Q: What does GGA-PBEsol give for TaN (space group No. 186)?
A: The volume is 12.8 Å³ per atom.
As measured, TaN (P6/mmm) has a volume of 11.28 Å³/atom (diffraction).

Q: What does GGA-PBEsol give for AlIn2P2As (space group No. 156)?
A: The volume is 24.5 Å³ per atom.

Task: estimate the LDA result for ZnSn2O3 (space group No. 35).
Answer: volume 16.3 Å³ per atom

Q: What does MACE-MPA-0 (machine-learned potential) give for MoLiInO4 (space group No. 8)?
A: The volume is 19.6 Å³ per atom.

Task: estimate the SCAN result for Al3NPAs (space group No. 156).
Answer: volume 17.5 Å³ per atom

Q: What does EAM (force field) give for Pd4PtCo4Fe3 (space group No. 25)?
A: The volume is 12.9 Å³ per atom.

Q: What does optB88-vdW give for ordered AlP0.5Sb0.5 (space group No. 123) (at a pressure of 3 GPa)?
A: The volume is 20.4 Å³ per atom.

Q: What does SevenNet-l3i5 (machine-learned potential) give for ordered Sn0.25Ge0.75Se (space group No. 8)?
A: The volume is 25.1 Å³ per atom.

Q: What does GGA-PBE give for Pt3GeSi (space group No. 63)?
A: The volume is 15.9 Å³ per atom.

Task: estimate the CHGNet 0.3.0 (machine-learned potential) result for AlNi4Ti (space group No. 216).
Answer: volume 12.2 Å³ per atom

Q: What does MACE-MPA-0 (machine-learned potential) give for SiNbCN (space group No. 123)?
A: The volume is 10.7 Å³ per atom.

Q: What does GGA-PBEsol give for TiZrPb2O6 (space group No. 99) (uniaxially strained by -3% along [110])?
A: The volume is 13.4 Å³ per atom.

Task: estimate the PET-OMat-S (machine-learned potential) result for Co3Ru3TiTa (space group No. 99) (under biaxial strain of -1% in the (001) plane).
Answer: volume 13.1 Å³ per atom

Q: What does PET-OMat-S (machine-learned potential) give for kesterite-type SnZnCu2S4 (uniaxially strained by -1% along [001])?
A: The volume is 20.3 Å³ per atom.
When unstrained SnZnCu2S4 (I-4) is measured, the volume is 20.02 Å³/atom (293 K, diffraction).

Q: What does PET-OMat-S (machine-learned potential) give for AuNiSb2 (space group P-3m1)?
A: The volume is 20.9 Å³ per atom.

Task: estimate the LDA result for ordered Ga0.5Al0.5N (space group No. 26).
Answer: volume 10.7 Å³ per atom